Benchmark for K2Hg3Ge2S8 (Aea2)

### Volume
| source | value | notes |
|---|---|---|
| r2SCAN | 26.51 Å³/atom | calculated |
| r²SCAN+rVV10 | 25.46 Å³/atom | calculated |
| measured | 25.17 Å³/atom | 293 K, diffraction |

### Band gap
| source | value | notes |
|---|---|---|
| r²SCAN+rVV10 | 1.72 eV | calculated |
| r2SCAN | 1.86 eV | calculated |
| HSE06 | 2.33 eV | calculated |
| measured | 2.64 eV | α, orthorhombic |

### Density
| source | value | notes |
|---|---|---|
| r²SCAN+rVV10 | 4.7 g/cm³ | calculated |
| r2SCAN | 4.52 g/cm³ | calculated |
| measured | 4.674 g/cm³ | orthorhombic, calculated from X-ray cell |